Simulation summary

MACE-MPA-0 (machine-learned potential) gives Ga6 Mg1 Mn6 in P6/mmm, No. 191 a modulus of rigidity (Hill average) of 43.55 GPa, a Young's modulus (Voigt–Reuss–Hill average) of 110.7 GPa, an elastic constant C11 of 131.6 GPa, an elastic constant C12 of 58.33 GPa, an elastic constant C13 of 33.48 GPa and an elastic constant C33 of 217.7 GPa. Measurements on AlN (P63mc) find a shear modulus of 131 GPa (ceramic, average over several tests, plate impact tests), a Young's modulus of 308 GPa (ceramic, 298 K, dense) and a Poisson's ratio of 0.26. Measurements on AlN (wurtzite, P63mc) find a longitudinal speed of sound of 11354 m/s, or 11.354 km/s. PW91 gives aluminium nitride (AlN) in P63/mmc, No. 194 (NiAs-type before relaxation) a modulus of rigidity (Hill average) of 176.3 GPa, a Young's modulus (Voigt–Reuss–Hill average) of 425.5 GPa, a relative energy vs. the sphalerite-type polymorph of 320.6 meV atom⁻¹, a VRH Poisson's ratio of 0.207 and a longitudinal wave speed cL in a polycrystal of 10.98 km/s. Measurements on LaSn3 (Pm-3m) find a Young's modulus of 64 GPa (nanoindentation), a C11 of 70.5 GPa (295 K, inelastic neutron scattering), a C12 of 42 GPa (295 K, inelastic neutron scattering) and a C44 of 33.5 GPa (295 K, inelastic neutron scattering). PBE+D3 gives L12 lanthanum tristannide in Pm-3m, No. 221 a modulus of rigidity (Hill average) of 31.08 GPa, a Young's modulus (Voigt–Reuss–Hill average) of 79.24 GPa, an elastic constant C11 of 88.19 GPa, an elastic constant C12 of 43.86 GPa, an elastic constant C44 of 38.98 GPa and a VRH Poisson's ratio of 0.275. PET-MAD-S 1.6 (machine-learned potential) predicts that Hf1 Mo3 N4 in P-3m1, No. 164 has a modulus of rigidity (Hill average) of 169.9 GPa, a Young's modulus (Voigt–Reuss–Hill average) of 428.0 GPa, an elastic constant C11 of 439.5 GPa, an elastic constant C12 of 184.0 GPa, an elastic constant C13 of 214.5 GPa and an elastic constant C33 of 603.7 GPa.